Simulation summary

Compound & Space group & Case & Theory & Remark & Result & lab value \\
\hline
GaAl$_3$Ir$_4$ & #229 & - & DFT (PBEsol) & - & transverse speed of sound in a polycrystal 2.644 km/s; elastic Debye temperature 370.7 K & - \\
CoFe & Cmme & - & DFT (PBE) & - & volume 11.4 Å³ per atom & CoFe (Pm-3m): volume = 11.66 Å³/atom (diffraction) \\
AlGa$_3$InPAs$_4$ & #8 & - & LAK & doubtful: it includes the strain energy of another functional's geometry & energy of mixing from Ga4AlPAs4 and In4AlPAs4 in the Imm2 structure 12.33 meV/atom & - \\
Zn$_4$TeSe$_3$ & #215 & - & DFT (PBEsol) & - & density 5.469 g/cm³; mean distance to the nearest neighbour 2.476 Å; lattice constant a 5.750 Å; mean distance from Te to its 4 nearest neighbours 2.578 Å; mean distance from Se to its 4 nearest neighbours 2.462 Å & - \\
boron nitride (BN) & #42 & two-dimensional (2D) nanosheet, 4-layer slab & non-SCC DFTB+LJ (tight binding) & - & computed band gap 3.77 eV & BN (hexagonal, trilayer, P63/mmc): band gap = 6.2 eV (few layers, doped, 3 layers, 4.7 K, scanning tunnelling spectroscopy) \\
H5As3O10 & P-1 & neutral O vacancy (site 2 of 5), 36-atom cell, from the pure elements & r2SCAN+D3(BJ) & - & formation energy 2.85 eV & - \\
Al$_3$BP$_4$ & #215 & - & DFT (PBE) & - & static dielectric constant 11.1 & - \\
fluorite-type strontium fluoride & - & neutral vacant F site (Va$_\text{F}$), 24 atoms per supercell & DFT (PBEsol) & - & mean outward shift of the defect site's first shell of neighbours 0.021 Å; largest shift of a host atom 0.021 Å & - \\